DFT results

SnHgRb₂Se₄ (I4̄2m)
functional: LDA
elastic Debye temperature: 172.3 K

PdS₅ (C2/m)
functional: PBEsol
elastic Debye temperature: 285.9 K

tritin tetroxide (Pbam)
functional: PBEsol
elastic Debye temperature: 257.1 K

LaZnSrBaTe₄ (P2/m)
functional: PBEsol
elastic Debye temperature: 176.0 K

Sr2CoH5 (I4mm)
functional: LDA
elastic Debye temperature: 406.5 K

Co₅Cr₂Ta (Cmmm)
functional: r2SCAN
elastic Debye temperature: 508.0 K

ZnHg₂Mg₂Se₅ (Imm2), on the lattice of Mg2Cd2ZnSe5
functional: PBEsol
elastic Debye temperature: 186.7 K

Ga₃In₂N₅ (Cm)
functional: PET-OMat-S (machine-learned potential)
elastic Debye temperature: 496.8 K

CoTaSi (Cmcm)
functional: PET-OMat-S (machine-learned potential)
elastic Debye temperature: 474.8 K

HgMgGe₂P₄ (I4̄)
functional: PBEsol
elastic Debye temperature: 320.5 K

PbIrTe₄ (P2/m)
functional: LDA
elastic Debye temperature: 196.6 K

HfTi2N2 (Immm)
functional: PBEsol
elastic Debye temperature: 593.1 K

YSi3 (Pm-3m)
functional: PBEsol
elastic Debye temperature: 463.8 K
elastic constant C11: 141.7 GPa
elastic constant C12: 67.31 GPa
elastic constant C13: 68.53 GPa
elastic constant C33: 144.5 GPa
elastic constant C44: 71.90 GPa

MgZr₂N (Cmcm)
functional: PBEsol
elastic Debye temperature: 451.0 K

gamma-MgH2 (Pbcn)
functional: PBEsol
elastic Debye temperature: 721.6 K

AgAlS2 (P42/m)
functional: WC
remark: doubtful: it relaxed to a cell whose proportions differ from the given one's by over 8%
elastic Debye temperature: 158.9 K

Hg₂Ca₃As₄ (C2/m)
functional: r2SCAN
elastic Debye temperature: 233.0 K

Pd8InSn2 (C2/m)
functional: r2SCAN
elastic Debye temperature: 237.9 K

LaCsSeTe (R3m)
functional: PBEsol
elastic Debye temperature: 175.7 K

Zn₃MnTe₂Se₂ (Cmm2), on the lattice of MnNi3Te2Se2
functional: PBEsol
elastic Debye temperature: 274.3 K

YSbO₄ (I4₁/amd)
functional: r2SCAN
elastic Debye temperature: 420.4 K

Sn₅GeC₄ (Cm)
functional: MACE-MPA-0 (machine-learned potential)
elastic Debye temperature: 288.4 K

Al₈Pt₄RhIr (P2/m)
functional: r2SCAN
elastic Debye temperature: 417.1 K

ScInSe₂ (P4/mmm)
functional: PBEsol
elastic Debye temperature: 227.9 K

InAlPAs (P3m1)
functional: r2SCAN
elastic Debye temperature: 343.6 K

PdPt₃Ge₄ (Pm)
functional: r2SCAN
elastic Debye temperature: 293.2 K

CoSi2 (C2/m)
functional: PBEsol
elastic Debye temperature: 553.2 K
measured: CoSi2 (Fm-3m): Debye temperature = 520 K (calorimetric, low-temperature specific heat)

CuPtCo₂ (Pmmm)
functional: LDA
elastic Debye temperature: 420.7 K

LiNaFr₂Se₂ (P4̄m2)
functional: PBEsol
elastic Debye temperature: 146.0 K

LiSrSb (P6₃/mmc)
functional: HSE06
elastic Debye temperature: 282.5 K

InPS (C2/m)
functional: rev-vdW-DF2
elastic Debye temperature: 197.4 K

IrTiGe (Pnma)
functional: PBEsol
elastic Debye temperature: 363.5 K
measured: Debye temperature = 399 K (polycrystal, calorimetric, T^3 term of low-temperature specific heat)